| Compound | Space group | System | measured | Functional | Mean atomic volume [Å³ per atom] |
|---|---|---|---|---|---|
| orthorhombic osmium diboride | - | - | volume 9.14 Å³/atom (diffraction) | PET-OMat-S (machine-learned potential) | 9 |
| HfTaC2 | Cm, no. 8 | - | - | DFT-r2SCAN | 12 |
| TiTa3Co8 | P-4m2, no. 115 | -2% equibiaxial strain in (001) | - | DFT-PBEsol | 12 |
| PbSnSTe | R3m | +1.2% biaxial strain in the (11-20) plane | - | PET-OMat-S (machine-learned potential) | 30 |
| BaPbTi2O6 | P4/mmm | - | - | DFT-PBE | 13 |
| Pd3Bi2CuSn2 | Pmm2, no. 25 | - | - | DFT-r2SCAN | 21 |
| ordered CuCl0.25I0.75 | Cm, no. 8 | - | - | PET-OMat-S+D3(BJ) (machine-learned potential) | 24 |
| TiSi2O6 | C2, no. 5 | uniaxial strain ∥ [010]: +1.6% | - | PET-MAD-S 1.6 (machine-learned potential) | 15 |
| ordered Ga0.5Al0.5Bi | P3m1, no. 156 | - | - | PET-MAD-S 1.6 (machine-learned potential) | 32 |
| Sr2Fe2Al | C2, no. 5 | - | - | DFT-PBE | 25 |
| CSi3 | P3m1 | - | - | DFT-PBEsol | 14 |
| Pb2HfSnO6 | I4/m, no. 87 | at p = 8 GPa | - | DFT-PBE | 14 |